Computed values

1. ilmenite-type magnesium metastannate (space group R-3, #148): r2SCAN elastic constant C44 78.32 GPa, highest zone-centre vibration of the computed cell 641.0 cm⁻¹, Poisson's ratio (Hill average) 0.275, longitudinal speed of sound in a polycrystal 7.016 km/s, transverse speed of sound in a polycrystal 3.908 km/s, elastic Debye temperature 577.7 K
2. Tl7InS4 (space group P3m1, #156): SCAN+rVV10 formation energy -0.40 eV per atom
3. AgCu (space group Pm-3m, #221): PBEsol formation energy 0.12 eV per atom
4. Ta10CoIr (space group C2/m, #12): LDA+SOC net magnetic moment 0.03 μB per atom
5. Cd2MgHg2ZnS6 (space group Cm, #8): r2SCAN lowest optical phonon at the zone centre (negative if imaginary) 23.32 cm⁻¹
6. Hg3CdSe2Te2 (space group R3m, #160): LDA lowest optical phonon at the zone centre (negative if imaginary) 16.98 cm⁻¹
7. Li2CdGeSe2Te2 (space group Fmm2, #42), -1% biaxial strain in the (010) plane: HSE06 (remark: without LO-TO splitting) highest zone-center phonon frequency 367 cm⁻¹
8. TiTaAl6 (space group C2/m, #12): HSE06 calculated band gap 0.00 eV
9. CsCl-type MnPd, -2% biaxial strain in the (110) plane: r2SCAN (remark: not the ground state) volume 14.8 Å³ per atom [measured: unstrained MnPd (Pm-3m): volume = 15.63 Å³/atom (diffraction)]
10. ZnCoB (space group P4/nmm, #129): r2SCAN resistivity from phonons at 300 K (in the basal plane) 12.82 μΩ cm, resistivity from phonons at 300 K (along c) 22.84 μΩ cm, electron-phonon coupling constant λ 0.242, electrons' mean free path at 300 K 13.02 nm
11. LuAl (space group Pm-3m, #221): PET-OMAD-S (machine-learned potential) shear modulus (Hill average) 27.07 GPa, Young's modulus (Hill average) 72.26 GPa, elastic constant C11 80.71 GPa, elastic constant C12 68.83 GPa, elastic constant C44 64.54 GPa, Poisson's ratio (Hill average) 0.335
12. Ti4ZrS5Se5 (space group P3m1, #156): rVV10 formation energy -1.30 eV per atom
13. Ti2Nb2N3 (space group C2/m): rSCAN calculated band gap 0.00 eV
14. CGe12Si3 (space group P3m1): r2SCAN (remark: without LO-TO splitting) highest zone-center phonon frequency 645 cm⁻¹
15. Ta4GaC2P (space group P-6m2, #187): HSE06 calculated band gap 0.00 eV
16. Hf2IrNi3 (space group R-3m): r2SCAN volume 14.3 Å³ per atom